Simulation summary

formula  space group  case  method  result  measured
CoSnF6  R-3  -  r²SCAN+U  largest atom-resolved magnetic moment 2.66 Bohr magnetons; μ_0M_s 0.00 T; energy change from FM to the most stable non-FM ordering -1 meV per magnetic atom  -
orthorhombic BNU  #63  -  PBEsol, harmonic  lowest zone-centre optic phonon wavenumber calculated with PBEsol (negative when imaginary) 128 cm^-1; highest Γ-point phonon frequency without LO-TO splitting (PBEsol) 983 cm^-1; PBEsol frequency of the softest cell-doubling mode (negative values denote imaginary modes) 76 cm^-1; PBEsol frequency of the most unstable phonon mode (negative, or 0 if no mode is unstable) 0 cm^-1; highest phonon frequency calculated with PBEsol 983 cm^-1; PBEsol mean phonon frequency ⟨ω⟩ 433 cm^-1  -
tetragonal F4RbV  #127  -  r2SCAN meta-GGA  E_f -3.3 eV atom⁻¹  -
tetragonal BaCuHSe  #129  -  r²SCAN+rVV10  calculated direct gap Eg^dir 1.51 eV  -
hexagonal LuMgPb  #189  non-spin-polarized  r2SCAN meta-GGA  theoretical density 8.92 g/cm^3; cohesive energy (E_coh) 3.29 eV atom⁻¹; electronic density of states at the Fermi level N(EF) 0.906 per eV per atom  -
hexagonal SnSr2  #189  -  DFT (PBE)  E_f -0.6 eV atom⁻¹  -
rhombohedral HfN4YZr2  #160  -  r2SCAN meta-GGA  E_f -1.9 eV atom⁻¹  -
hexagonal As3Na13Zn4  #187  -  DFT (PBE)  magnetic moment 0.0 μ_B/atom  -
La4O5Se  C2/m  -  DFT (PBE)  theoretical density 6.22 g/cm^3; E_compound − E_competing phases 103 meV atom⁻¹; cohesive energy (E_coh) 6.67 eV atom⁻¹  -
La2TeI2  R-3m  -  r²SCAN+rVV10  E_f -1.7 eV atom⁻¹  -
KRh6Ge4  P-6m2  -  r2SCAN meta-GGA  atomic volume 16 Å³ per atom  -
monoclinic AuHfRbTe3  #11  -  r²SCAN+rVV10  theoretical density 7.48 g/cm^3; cohesive energy (E_coh) 4.01 eV atom⁻¹  -
rhombohedral Mn6O7Zn  #166  -  r²SCAN+U  magnetic moment 0.0 μ_B/atom  -
calcite-type BO3Ti  -  double counting: following, kelvin: 600  PBEsol+DMFT at 600 K, paramagnetic  DMFT gap in the paramagnetic phase 1.7 eV; largest long-lived local moment along one axis in paramagnetic DMFT 1.0 Bohr magnetons; largest unscreened (instantaneous) local moment along one axis within DMFT 1.30 Bohr magnetons  -
monoclinic C3Ca2  #12  -  evGW0 from PBE  evGW0 direct band gap 2.48 eV  -
monoclinic O3PRb  #14  -  r2SCAN meta-GGA  theoretical density 3.29 g/cm^3; cohesive energy (E_coh) 4.98 eV atom⁻¹  -
hexagonal AsBeNa  #194  -  r2SCAN meta-GGA  theoretical density 3.17 g/cm^3; E_compound − E_competing phases -126 meV atom⁻¹; cohesive energy (E_coh) 3.12 eV atom⁻¹  density = 3.16 g/cm³ (Ni2In type, directly measured density)
Li4IrO4  Pmmm  -  HSE06 hybrid DFT  Eg^HSE06 1.41 eV  -
cubic Cl6K2Pb  #225  -  HSEsol  calculated VBM–CBM gap 2.5 eV  -
cubic AgMgP  #216  -  r2SCAN meta-GGA  theoretical density 4.77 g/cm^3; E_compound − E_competing phases 73 meV atom⁻¹; cohesive energy (E_coh) 3.06 eV atom⁻¹  -
monoclinic Zn2(OH)4·5H2O  #5  -  r²SCAN+rVV10  E_f -1.1 eV atom⁻¹  -
L21 MnNi2Sb  -  -  DFT (PBE)  atomic volume 14 Å³ per atom  volume = 13.50 Å³/atom (diffraction)
elpasolite F6NaRb2Y  -  -  r2SCAN meta-GGA  electronic contribution to the dielectric constant from r2SCAN 2.06  -
monoclinic BiCsO2  #15  -  HSE06 hybrid DFT  calculated VBM–CBM gap 3.4 eV  -